DFT results

[PBEsol] InAl3P2As2 (space group P3m1), on the lattice of GaAl3P2As2: calculated Eg = 0.70 eV
[PBEsol] SrSc2ZrO6 (space group Pmc21): mh* (harmonic average over directions) = 1.611 m0
[PBEsol] MnVAs2Br2 (space group Pm), under +1.5% shear between [010] and [001]: net magnetization = 0.66 Bohr magnetons per atom
[PET-MAD-S 1.6 (machine-learned potential)] WTiSi2 (space group P-6m2) (remark: doubtful: it relaxed to a cell whose proportions differ from the given one's by over 8%): cell volume per atom = 15.2 Å³ per atom
[r2SCAN] ZrPdSn (space group F-43m) (remark: doubtful: the cell isn't fully relaxed): G_VRH = 61.57 GPa, E_VRH = 159.5 GPa, C11 = 199.1 GPa, C12 = 95.15 GPa, C44 = 68.96 GPa, VRH Poisson's ratio = 0.295
[PBEsol] MgMnTe2 (space group P3m1): highest spin magnetic moment among all atomic sites = 4.300 Bohr magnetons
[PBE+D3(BJ)] wurtzite magnesium telluride (space group P63mc): conduction-band effective mass = 0.18 m0
[PBE] α-cristobalite-like carbon dioxide: cell volume per atom = 7.8 Å³ per atom; vs experiment: CO2 (Pa-3): volume = 14.82 Å³/atom (150 K, diffraction)
[PET-OMat-S (machine-learned potential)] TiSi6C7 (space group R3m), -1.5% strain applied along the [0001] axis: cell volume per atom = 10.8 Å³ per atom
[r2SCAN] HfCu3 (space group P63/mmc): ΔEf = 0.03 eV atom⁻¹
[PBEsol] HfTaC2 (space group R-3m): cell volume per atom = 11.5 Å³ per atom
[SevenNet-l3i5+D3(BJ) (machine-learned potential)] In3GaSe3S (space group P3m1), ε_biax = +1% in the (0001) plane: strain energy per atom = 1.556 meV atom⁻¹, mean in-plane stress (negative in compression) = 0.888 GPa